With DFT-HSE06, we obtain for SrAuH (space group P4/nmm) a theoretical direct gap E_g^dir of 1.32 eV, a density of 7.64 g/cm3 and a formation energy ΔE_cp relative to the most competing phases of 84 meV atom⁻¹.
Measurements on LiCa4B3N6 (Im-3m) find a density of 2.626 g/cm³ (cubic, X-ray density). Calculations on LiCa4B3N6 (space group Im-3m) with DFT-HSE06 yield a theoretical direct gap E_g^dir of 4.17 eV, a density of 2.64 g/cm3 and a formation energy ΔE_cp relative to the most competing phases of -32 meV atom⁻¹.
With DFT-HSE06, we obtain for CuZn2GaTe4 (space group I-42m) a theoretical direct gap E_g^dir of 1.68 eV, a density of 5.67 g/cm3 and a formation energy ΔE_cp relative to the most competing phases of 3 meV atom⁻¹.
With DFT-HSE06, we obtain for NaSnBr3 (sodium tin tribromide) (space group R3c) a theoretical direct gap E_g^dir of 3.12 eV.
With DFT-r2SCAN, we obtain for Li3TlTiSe4 (space group R3m) a theoretical direct gap E_g^dir of 2.61 eV.
Calculations on Cs2CuScCl6 (space group Fm-3m) with DFT-HSE06 yield a theoretical direct gap E_g^dir of 3.81 eV.
With DFT-HSE06, we obtain for Be(OH)2 (beryllium dihydroxide) (space group P-3m1) a theoretical direct gap E_g^dir of 6.71 eV.
Measurements on MgTi2O2(PO4)2 (P21/c) find a band gap of 3.37 eV (powder, diffuse reflectance). Calculations on MgTi2O2(PO4)2 (space group P-1) with DFT-r2SCAN yield a theoretical direct gap E_g^dir of 3.07 eV.
With DFT-HSE06, we obtain for SrMg5SbAs3 (space group P3m1) a theoretical direct gap E_g^dir of 1.68 eV.
With DFT-HSE06, we obtain for CaAl2O(BO3)2 (space group R32) a theoretical direct gap E_g^dir of 6.55 eV.
Calculations on Cs4Zr3Se14 (space group C2/c) with DFT-HSE06 yield a theoretical direct gap E_g^dir of 2.30 eV.
Calculations on CsSn2F5 (space group Fmm2) with DFT-HSE06 yield a theoretical direct gap E_g^dir of 4.57 eV.